DFT results

Task: estimate the DFT (r2SCAN) result for ZrSrGe2O7 in C2, #5.
Answer: static k value 12.7

Task: estimate the DFT (r2SCAN) result for cadmium selenate (CdSeO4) in Pmn21, #31.
Answer: static k value 8.1

Q: What does DFT (r2SCAN) give for ZnS in P63mc?
A: The static k value is 8.5.
In experiments on ZnS (F-43m), the static permittivity is 8.9 (300 K, oscillator fit to infrared reflectivity).

Task: estimate the r²SCAN and r²SCAN+rVV10 result for Ba3LaScS6 in R-3c.
Answer: static k value 14.7

Task: estimate the DFT (r2SCAN) result for orthorhombic yttrium indate.
Answer: static k value 35.9
Measurements on YInO3 (P63cm) find a static permittivity of 10 (295 K, impedance spectroscopy).

Q: What does r²SCAN and r²SCAN+rVV10 give for BiRbS2 in R-3m, #166?
A: The static k value is 41.8.

Q: What does DFT (r2SCAN) give for cadmium(II) chromate (CdCrO4) in Cmcm, #63?
A: The static k value is 8.1.

Task: estimate the r²SCAN and r²SCAN+rVV10 result for Ba2NCl in R-3m, #166.
Answer: static k value 34.9